| Crystal | Symmetry | Case | Theory | Remark | Result | lab value |
|---|---|---|---|---|---|---|
| orthorhombic PdZn2Ru | Cmmm | - | HSE06 | - | density of states within about 0.4 eV of the Fermi energy 0.631 states/eV per atom | - |
| monoclinic Ni2Co2Mn | C2/m | - | WC | - | density of states within about 0.4 eV of the Fermi energy 1.553 states/eV per atom; spin polarisation of the electronic states near the Fermi level -1.63 %; maximum spin magnetic moment on a single atom 2.015 Bohr magnetons | - |
| cubic VSi | P2_13 | - | r2SCAN | - | density of states within about 0.4 eV of the Fermi energy 0.537 states/eV per atom; max. Γ phonon freq. (computed cell) 473.9 cm^-1 | - |
| orthorhombic Al9Nb2W | Fmmm | - | WC | - | density of states within about 0.4 eV of the Fermi energy 0.345 states/eV per atom | - |
| AlB2-type MnB2 | P6/mmm | - | rev-vdW-DF2 | - | density of states within about 0.4 eV of the Fermi energy 0.281 states/eV per atom; maximum spin magnetic moment on a single atom 2.331 Bohr magnetons | ordered moment = 2.6 μB (for Mn, 77 K) |
| monoclinic RhCo3As4 | Pm | - | r2SCAN | - | density of states within about 0.4 eV of the Fermi energy 0.527 states/eV per atom; max. Γ phonon freq. (computed cell) 296.8 cm^-1; mixing energy relative to RhAs and CoAs in the Pnma structure 17.53 meV atom⁻¹ | - |
| tetragonal Pd4PtNiMg6 | I4/mmm | -1.6% strain applied along the [001] axis | AM05 | - | density of states within about 0.4 eV of the Fermi energy 0.330 states/eV per atom | - |
| monoclinic Cu3SrS3O | Pm | - | PBEsol | - | density of states within about 0.4 eV of the Fermi energy 0.349 states/eV per atom; max. Γ phonon freq. (computed cell) 458.3 cm^-1 | - |
| inverse perovskite InSc3N | - | - | HSE06 | - | density of states within about 0.4 eV of the Fermi energy 0.393 states/eV per atom | - |
| Ru3RhSn8 | P422 | -1% biaxial strain in the (100) plane | r2SCAN | - | density of states within about 0.4 eV of the Fermi energy 0.528 states/eV per atom; E(ε) − E(0) 3.164 meV atom⁻¹; mean biaxial stress (tension positive) -2.585 GPa | - |
| trigonal BaSi2 | - | - | PBEsol | - | density of states within about 0.4 eV of the Fermi energy 0.357 states/eV per atom; polycrystalline shear modulus in the Voigt-Reuss-Hill approximation 42.20 GPa; Young's modulus E in the Hill approximation 101.7 GPa; single-crystal elastic constant C11 125.1 GPa; single-crystal elastic constant C12 35.61 GPa; single-crystal elastic constant C13 31.56 GPa | - |
| monoclinic GaSc2S | C2/m | - | HSE06 | - | density of states within about 0.4 eV of the Fermi energy 0.323 states/eV per atom; max. Γ phonon freq. (computed cell) 344.0 cm^-1 | - |
| orthorhombic Ni4Li2AsP3 | Amm2 | - | LDA | - | density of states within about 0.4 eV of the Fermi energy 0.516 states/eV per atom | - |
| monoclinic Pt4Pd4Zr | Cm | - | r2SCAN+SOC | - | density of states within about 0.4 eV of the Fermi energy 0.840 states/eV per atom; mixing energy relative to ZrPt8 and ZrPd8 in the I4/mmm structure -23.62 meV atom⁻¹ | - |
| spinel V2MgO4 | Fd-3m | - | optB88-vdW | not the ground state | density of states within about 0.4 eV of the Fermi energy 0.635 states/eV per atom; spin polarisation of the electronic states near the Fermi level 77.63 %; maximum spin magnetic moment on a single atom 1.753 Bohr magnetons | ordered moment = 0.47 μB (for V, the component along c, at a low temperature, by neutron diffraction, on a single crystal) |
| Lu3ScB8 | P6/mmm | +2% biaxial strain in the (11-20) plane, other dimensions held | r2SCAN | - | density of states within about 0.4 eV of the Fermi energy 0.271 states/eV per atom; E(ε) − E(0) 12.74 meV atom⁻¹; mean biaxial stress (tension positive) 8.934 GPa | - |